Computed values

Within r2SCAN, bismuth niobate (P2/c) is found to have an average volume per atom of 13.2 Å³ per atom. Experimentally, BiNbO4 (P-1) has a volume of 13.55 Å³/atom (diffraction). Within PBEsol, SiSn (P-3m1) is found to have an average volume per atom of 26.9 Å³ per atom. BaMnNiAs2 (barium manganese nickel arsenide) (I-4m2) (FM configuration) was studied in LDA (remark: doubtful), where its average volume per atom equals 18.6 Å³ per atom. AsB5P2Sb2 (R3m) was studied in PET-OMat-S (machine-learned potential), where its average volume per atom equals 14.8 Å³ per atom. Within PET-OMat-S (machine-learned potential), Hg4SeTe4Zn (R3m) is found to have an average volume per atom of 34.2 Å³ per atom. Within SevenNet-0 (machine-learned potential), CsGe2LaO6 (P4/mmm) is found to have an average volume per atom of 12.3 Å³ per atom. Within PBEsol, Co3Ru2Cu2 intermetallic (C2/m) is found to have an average volume per atom of 11.5 Å³ per atom. Cs2Ca2PAs (Pmma) was studied in r2SCAN, where its average volume per atom equals 36.1 Å³ per atom. Ca2CdO3 (P-3m1) was studied in HSE06, where its average volume per atom equals 13.6 Å³ per atom. Y3RuSn3Ge2 (yttrium ruthenium tin germanide) (P-62m) (uniaxial strain ∥ [1-100]: -1.5%) was studied in PBEsol, where its average volume per atom equals 21.8 Å³ per atom. Within PBEsol, W5Mo4 intermetallic (I4/mmm) (uniaxial strain ∥ [110]: +3%) is found to have an average volume per atom of 15.8 Å³ per atom. SrAlGeH (P3m1) (+2% biaxial strain in the (10-10) plane) was studied in rev-vdW-DF2, where its average volume per atom equals 20.3 Å³ per atom.